ordered Mo₀.₅W₀.₅S₂ (P6̄m2)
functional: optB88-vdW
remark: without LO-TO splitting
highest zone-center phonon: 451 cm-1

Pb2ScTaO6 (Amm2)
functional: DFT-PBEsol
remark: without LO-TO splitting
highest zone-center phonon: 742 cm-1
observed: Pb2ScTaO6 (Fm-3m): highest zone-centre phonon 830 cm⁻¹ (Raman scattering)

Mg2AgCd (Fm-3m), +2% uniaxial strain along [111]
functional: DFT-PBEsol
volume: 19.1 Å³/atom

MnCl₂, 2D slab
functional: PBEsol+U
lowest optical phonon at the zone centre (negative if imaginary): 143.8 cm⁻¹

β-tin Ge (I4₁/amd)
functional: DFT-PBE
remark: without LO-TO splitting
highest zone-center phonon: 152 cm-1
observed: Ge (diamond cubic, Fd-3m): highest zone-centre phonon 300.5 cm⁻¹ (300 K, micro-Raman spectroscopy)

Cu₂CdSnO₄ (C2/m), -2% biaxial strain in the (001) plane
functional: DFT-PBEsol
remark: doubtful
longest distance from Cu to its first shell of neighbours: 1.831 Å

vacancy-ordered double perovskite Cs₂SnCl₆, -2% biaxial strain in the (110) plane
functional: PET-OMAD-S (machine-learned potential)
lowest optical phonon at the zone centre (negative if imaginary): 40.12 cm⁻¹

cristobalite-type BAsO₄ (I4̄), +3% biaxial strain in the (001) plane, other dimensions held
functional: PET-OMat-S (machine-learned potential)
energy relative to the unstrained cell: 6.690 meV/atom
mean in-plane stress, positive in tension: 2.864 GPa

SnBiSbTe4, sheet
functional: revTPSS
remark: doubtful
ionization potential: 5.16 eV

Pb₂TiTaO₆ (P4/mmm), +0.8% uniaxial strain along [110]
functional: DFT-PBEsol
calculated band gap: 0.00 eV

Zn₃Pt₃Si₂ (Pmmm), at 8 GPa
functional: DFT-PBEsol
density of states within about 0.2 eV of the Fermi level: 0.277 states/eV per atom

H₂CdGeO₄ (Pm)
functional: DFT-PBE
hole mass (harmonic mean over directions): 1.550 m_e

TiSnSe₄ (P3̄m1)
functional: rev-vdW-DF2
formation energy: -0.71 eV/atom

tetragonal YOCl, +3.38% shear strain between [001] and [100]
functional: DFT-PBE
mean distance to the nearest neighbour: 2.509 Å
shortest distance from O to its first shell of neighbours: 2.248 Å
longest distance from O to its first shell of neighbours: 2.252 Å

SnSe₂ (P6₂22)
functional: DFT-HSE06
calculated smallest direct gap: 0.874 eV
observed: SnSe2 (CdI2 type, P-3m1): smallest direct gap 1.97 eV (single crystal, 77 K, allowed direct transitions, optical absorption edge)

ordered In₀.₅Ga₀.₅P₀.₅As₀.₅ (R3m)
functional: DFT-PBE
lowest optical phonon at the zone centre (negative if imaginary): 55.95 cm⁻¹

AgBiPBr (Pm), at 1.5 GPa
functional: LAK
calculated band gap: 0.00 eV

AgZn₃ (P6̄m2), +1.2% biaxial strain in the (0001) plane
functional: PET-OMAD-S (machine-learned potential)
volume: 14.8 Å³/atom

tetragonal LaOF, -3.6% uniaxial strain along [110]
functional: DFT-PBEsol
remark: without LO-TO splitting
highest zone-center phonon: 496 cm-1

HfWCSi (R3m)
functional: DFT-PBEsol
lattice constant a: 3.194 Å
lattice constant c: 19.01 Å
density: 11.93 g/cm³
mean distance to the nearest neighbour: 2.279 Å

PbTiSe₃ (Amm2)
functional: DFT-PBE
density: 5.811 g/cm³
mean distance to the nearest neighbour: 2.498 Å
lattice constant a: 4.860 Å
lattice constant b: 7.178 Å
lattice constant c: 8.060 Å
mean distance from the Se site to its first shell of neighbours: 2.449 Å

TlAlF4 (C2/c)
functional: DFT-PBE
remark: doubtful: it includes the strain energy of another functional's geometry
energy relative to the I4/mcm structure: -0.87 meV/atom

ordered Mg₀.₂Zn₀.₈S (R3m), at 8 GPa
functional: BLYP
volume: 19.8 Å³/atom

ordered GaP₀.₄As₀.₄Sb₀.₂ (R3m), -1.6% biaxial strain in the (10-10) plane
functional: DFT-PBE
lattice constant a: 4.078 Å
lattice constant c: 49.06 Å
density: 4.876 g/cm³
mean distance to the nearest neighbour: 2.424 Å
shortest distance from Sb to its first shell of neighbours: 2.563 Å
longest distance from Sb to its first shell of neighbours: 2.650 Å